Computed values

## ErS (Fm-3m)
SevenNet-l3i5 (machine-learned potential) results
remark: not the ground state
volume: 20.4 Å³/atom
measured: volume 20.15 Å³/atom (diffraction)

## TaNbO5 (P1)
MACE-MPA-0 (machine-learned potential) results
volume: 14.5 Å³/atom

## VRh2O6 (P4_2/mnm)
PBE+U results
volume: 10.5 Å³/atom

## stephanite (Ag5SbS4)
PET-OMAD-S (machine-learned potential) results
volume: 19.9 Å³/atom
measured: volume 21.06 Å³/atom (diffraction)

## Co4NiSi10 (C2/m)
PBE results
volume: 12.9 Å³/atom

## ZrCoAs (P42/mmc)
PBE results
volume: 17.4 Å³/atom

## 1T-PdS2 (P-3m1)
r²SCAN+rVV10 results
volume: 17.6 Å³/atom
measured: PdS2 (Pbca): volume 18.99 Å³/atom (diffraction)

## InGaO2 (P63/mmc)
LDA results
volume: 12.3 Å³/atom

## Zr4C3N (R-3m), +0.8% biaxial strain in the (10-10) plane
MACE-MPA-0 (machine-learned potential) results
volume: 13.1 Å³/atom

## Al2CS (R-3m)
SevenNet-l3i5 (machine-learned potential) results
volume: 12.6 Å³/atom

## CaHfCd6 (P4/mmm), +0.8% uniaxial strain along [100]
PBEsol results
volume: 21.8 Å³/atom

## K2SeBr6 (Fm-3m)
r2SCAN results
volume: 32.2 Å³/atom
measured: volume 30.91 Å³/atom (diffraction)

## Mo2O3S3 (Cmm2)
PET-OMat-S+D3(BJ) (machine-learned potential) results
remark: doubtful: it relaxed to a cell whose proportions differ from the given one's by over 8%
volume: 22.9 Å³/atom

## PdTe2 (P-3m1), at 2 GPa
LAK results
volume: 25.8 Å³/atom
measured: PdTe2 (P-3m1) at ambient pressure: volume 23.90 Å³/atom (113 K, diffraction)

## GaAl2P3 (C222)
GFN1-xTB (tight binding) results
volume: 21.8 Å³/atom

## HfTa4NbC6 (P3m1)
WC results
volume: 11.2 Å³/atom

## Mn2SnTiO6 (R3)
PBEsol results
volume: 11.2 Å³/atom

## As2Se3 (C2/m), +1% uniaxial strain along [001]
CHGNet 0.3.0+D3(BJ) (machine-learned potential) results
remark: doubtful: it relaxed to a cell whose proportions differ from the given one's by over 8%
volume: 22.8 Å³/atom
measured: unstrained As2Se3 (C2/m): volume 23.13 Å³/atom (diffraction)

## WMo (Ama2)
PBEsol results
volume: 15.8 Å³/atom

## Sc4Fe2InAl (Pmmm)
PBE results
volume: 18.1 Å³/atom

## BaPd2PSb (P4mm)
SCAN results
volume: 23.3 Å³/atom

## NaBaZrBiO6 (F-43m)
optB88-vdW results
volume: 15.1 Å³/atom

## InGaO3 (R3c), +1.5% uniaxial strain along [0001]
r2SCAN results
volume: 11.1 Å³/atom
measured: unstrained InGaO3 (P63/mmc): volume 11.42 Å³/atom (diffraction)

## InGaAlP3 (P3m1)
r2SCAN results
volume: 22.1 Å³/atom

## Ba2PbOsO6 (Fm-3m), at 3 GPa
PBEsol results
volume: 15.5 Å³/atom

## LiNaClBr (R3m), +1.5% biaxial strain in the (0001) plane
PET-OMat-S (machine-learned potential) results
volume: 22.5 Å³/atom

## Ge5Si3 (P3m1), -1.2% uniaxial strain along [0001]
PBEsol results
volume: 21.6 Å³/atom

## AlCu (Pm-3m)
PBE results
volume: 13.3 Å³/atom
measured: AlCu (C2/m): volume 14.03 Å³/atom (diffraction)

## Ge9Si (I-4m2)
GFN1-xTB (tight binding) results
volume: 24.1 Å³/atom

## Ba3AsPO8 (R3m), +3% uniaxial strain along [0001]
PET-OMat-S (machine-learned potential) results
volume: 16.2 Å³/atom

## Si3C (P-4m2)
GFN1-xTB (tight binding) results
volume: 16.0 Å³/atom

## CdZnTe2 (P-4m2)
PBEsol+SOC results
volume: 31.0 Å³/atom